Calculated properties

Crystal	Symmetry	Case	Theory	Remark	Result	experimental value
wurtzite zinc telluride	P63mc, No. 186	-	hybrid DFT (HSE06)	-	calculated lowest direct bandgap 2.269 eV	ZnTe (P63mc): band gap = 2.3 eV (nanostructure, micro-photoluminescence of single nanowires at room temperature)
CoPt2NiSi2	R3m	+1.5% biaxial strain in the (0001) plane	DFT-PBEsol	-	electronic DOS in a window of about ±0.2 eV centered on the Fermi energy 0.339 states/eV per atom; strain energy 4.336 meV atom⁻¹; average in-plane stress (tensile positive) 3.330 GPa	-
La2RhGa	P4/mmm, No. 123	-	DFT (r2SCAN)	-	mass density 7.552 g/cm3; average distance from each atom to its closest neighbor 3.152 Å; length of lattice vector a 3.737 Å; unit-cell edge length c 7.094 Å; average nearest-neighbor distance at the 8-coordinate Rh site 3.121 Å	-
MoPt2	Immm	-1% uniaxial strain along [100]	PET-OMat-S (machine-learned potential)	-	strain energy 1.424 meV atom⁻¹; applied uniaxial stress (σ > 0 for tension) -2.998 GPa	-
RuAl2	Fddd	-1.5% uniaxial strain along [010]	HISS	-	calculated lowest direct bandgap 1.928 eV; strain energy 3.421 meV atom⁻¹; applied uniaxial stress (σ > 0 for tension) -5.526 GPa	-
MoNi2	Cmcm	-	OFR2	-	formation energy from the elements -0.1 eV per atom	-
Ti3NbC2N2	Pmm2, No. 25	-	r²SCAN-L	doubtful: it includes the strain energy of another functional's geometry	formation energy from the elements -0.9 eV per atom	-
Ag2CuSn	Imm2, No. 44	-	WC	-	calculated band gap Eg 0.0 eV	-
TiVC	P4/nmm, No. 129	-	SOGGA	-	formation energy from the elements -0.6 eV per atom	-
YCuIn3	Fmm2, No. 42	-	DFT (r2SCAN)	-	electronic DOS in a window of about ±0.4 eV centered on the Fermi energy 0.249 states/eV per atom; highest Γ-point phonon frequency of the simulation cell 243.6 cm⁻¹	-
YRu2P2	I4/mmm, No. 139	-	DFT (r2SCAN)	-	lowest Γ-point phonon frequency excluding acoustic modes (imaginary reported as negative) 95.94 cm⁻¹	-
CuAg3Si2Se6	P1	at 0.5 GPa	DFT-PBEsol	-	calculated lowest direct bandgap 0.616 eV	-